At the PBEsol level, InGaSb2 (P3m1, #156) (remark: doubtful) shows a C44 of 19.55 GPa, an isotropic Poisson ratio (VRH) of 0.277, a calculated Vickers hardness (empirical relation) of 3.631 GPa, a vL (polycrystal) of 3.722 km/s, a shear sound speed (polycrystalline) of 2.067 km/s and a Debye temperature from elastic constants of 216.9 K.
At the rigid-ion Morse (force field) level, MgZn5O6 (R3, #146) shows a C44 of 42.51 GPa.
According to SevenNet-0 (machine-learned potential), W3CrFe8 (P3m1, #156) has a C44 of 63.39 GPa.
According to SevenNet-0 (machine-learned potential), LiHf5 (P-62m, #189) has a C44 of 17.32 GPa, an isotropic Poisson ratio (VRH) of 0.423, a vL (polycrystal) of 3.090 km/s, a shear sound speed (polycrystalline) of 1.125 km/s and a Debye temperature from elastic constants of 137.8 K.
At the rev-vdW-DF2 level, B2 AlRu (Pm-3m) shows a C44 of 128.2 GPa.
According to Stillinger-Weber (force field), wurtzite CdTe (P63mc) has a C44 of 18.20 GPa, an isotropic Poisson ratio (VRH) of 0.298, a vL (polycrystal) of 3.436 km/s, a shear sound speed (polycrystalline) of 1.844 km/s and a Debye temperature from elastic constants of 189.3 K. In experiments on CdTe (F-43m), the Poisson's ratio is 0.4. In experiments on CdTe (sphalerite, F-43m), the Debye temperature is 158 K (best fit to thermal property data). In experiments on CdTe (zincblende, F-43m), the longitudinal speed of sound is 3.35 km/s and the transverse speed of sound is 1.7 km/s (300 K).
According to r2SCAN, cubic zirconium nitride has a C44 of 123.8 GPa, an isotropic Poisson ratio (VRH) of 0.253, a vL (polycrystal) of 8.074 km/s, a shear sound speed (polycrystalline) of 4.644 km/s and a Debye temperature from elastic constants of 669.6 K. When it is measured, the C44 is 138 GPa (295 K, neutron scattering), the Poisson's ratio is 0.25 and the Debye temperature is 515 K (calorimetric).
According to SevenNet-l3i5 (machine-learned potential), trirutile zinc tantalate has a C44 of 69.62 GPa, an isotropic Poisson ratio (VRH) of 0.318, a vL (polycrystal) of 5.921 km/s, a shear sound speed (polycrystalline) of 3.062 km/s and a Debye temperature from elastic constants of 447.3 K.
At the PET-MAD-S 1.6 (machine-learned potential) level, NbMoC2 (P4/mmm, #123) shows a C44 of 84.05 GPa, an isotropic Poisson ratio (VRH) of 0.301, a vL (polycrystal) of 7.221 km/s, a shear sound speed (polycrystalline) of 3.855 km/s and a Debye temperature from elastic constants of 579.0 K.
According to MACE-MPA-0 (machine-learned potential), Bi2GaInSe6 (P-6m2) has a C44 of 20.73 GPa.
At the vdW-DF-cx level, KPbCl3 (Pm-3m, #221) shows a C44 of 2.89 GPa and an isotropic Poisson ratio (VRH) of 0.356.
At the PET-OMAD-S (machine-learned potential) level, NaLiAsPN4 (I-4, #82) shows a C44 of 93.07 GPa.